Calculated properties

PBEsol gives PtSn [P213] a ΔE_f of -0.4 eV atom⁻¹. Experimentally, PtSn (P63/mmc) has a formation enthalpy of -117 kJ/mol (give or take 0.022, at 298 K, by direct calorimetry).
r2SCAN predicts that NbSiBi [P4/nmm] has a ΔE_f of -0.2 eV atom⁻¹.
HSE06 gives tetragonal Sr4ZnS5 [I4/mmm, No. 139] a ΔE_f of -1.9 eV atom⁻¹.
WC predicts that SrCuYSe3 [P21/m] (remark: doubtful: it includes the strain energy of another functional's geometry) has a ΔE_f of -1.6 eV atom⁻¹.
WC gives SnO2 [C2/m] a ΔE_f of -1.6 eV atom⁻¹. In the lab, SnO2 (tetragonal, P42/mnm) shows a formation enthalpy of -577.6 kJ/mol, or -1.995 eV/atom (298.15 K).
rSCAN gives cubic Li2IrIn [F-43m, No. 216] a ΔE_f of -0.3 eV atom⁻¹.
r2SCAN predicts that Ag5Co [P4/mmm] has a ΔE_f of 0.2 eV atom⁻¹.
HSE06 predicts that Hf2Ta2CN [Cmmm] has a ΔE_f of -0.9 eV atom⁻¹.